Simulation summary

| Compound | Symmetry | Case | Theory | Remark | Computed Eg^dir [eV] | expt. |
|---|---|---|---|---|---|---|
| Zn₅MgO₆ | R3, #146 | - | HSE06@PBE | - | 2.855 | - |
| 2H-WSe₂ | - | at 1.5 GPa | PBEsol0 | - | 2.920 | WSe2 (2H, P63/mmc) at ambient pressure: smallest direct gap 1.71 eV (77 K, A exciton transition energy, exciton binding not added) |
| cubic PbCsBr₃ | Pm3̄m, #221 | - | GW (G0W0 from LDA) | - | 2.521 | - |
| ScGa2AlO6 | R3 | +2.4% uniaxial strain along [0001] | GW (G0W0 from PBEsol) | - | 6.123 | - |
| Ti₃HfO₈ | P4̄2m, #111 | - | r2SCAN | - | 2.946 | - |
| CdTe | - | biaxial ε∥ = +0.5%, (110) plane | B3LYP | - | 1.846 | unstrained CdTe (F-43m): band gap 1.51 eV (single crystal, 300 K, optical absorption) |
| Ag₂S | Cmcm, #63 | biaxial ε∥ = -2.4%, (001) plane | PW91 | doubtful: it relaxed to a cell whose proportions differ from the given one's by over 8% | 0.960 | unstrained Ag2S (P21/c): band gap 1.14 eV |
| Ge3Sc2Se3Te3 | C2/m | - | PBEsol | - | 0.556 | - |